How well do first-principles methods describe cubic perovskite SrCoO3 (Pm-3m)?

Volume: expt.: 11.23 Å³/atom (diffraction) | calculated: SevenNet-l3i5 (machine-learned potential) 11.56 Å³/atom; MACE-MPA-0 (machine-learned potential) 11.69 Å³/atom; DFT-PBE 11.25 Å³/atom; PET-OMat-S (machine-learned potential) 11.52 Å³/atom; DFT-r2SCAN 11 Å³/atom; the RPA on the volume (on r2SCAN's orbitals) 11.13 Å³/atom; rSCAN 10.91 Å³/atom; DFT-PBEsol 10.76 Å³/atom; vdW-DF-C09 10.83 Å³/atom; r2SCAN+U 11.19 Å³/atom
Density: expt.: 5.605 g/cm³ (perovskite, from unit-cell volume) | calculated: r2SCAN+U 5.77 g/cm³; DFT-PBE 5.74 g/cm³; DFT-r2SCAN 5.88 g/cm³; DFT-PBEsol 5.998 g/cm³
Lattice constant a: expt.: 3.855 Å (cubic perovskite); 3.829 Å (cubic perovskite) | calculated: DFT-PBEsol 3.775 Å; DFT-PBE 3.832 Å
Net moment: expt.: 0.5 μB (saturation moment per atom, cubic perovskite) | calculated: DFT-PBE 0.506 μB/atom; PBEsol+U 0.651 μB/atom; PBE+U 0.653 μB/atom; DFT (LDA) 0.51 μB/atom; LAK 0.641 μB/atom; LDA+U 0.584 μB/atom; DFT-HSE06 0.834 μB/atom; DFT-PBEsol 0.496 μB/atom; r2SCAN+U 0.584 μB/atom; DFT-r2SCAN 0.604 μB/atom; vdW-DF-C09 0.492 μB/atom; RPBE 0.477 μB/atom; SCAN 0.552 μB/atom; rSCAN 0.534 μB/atom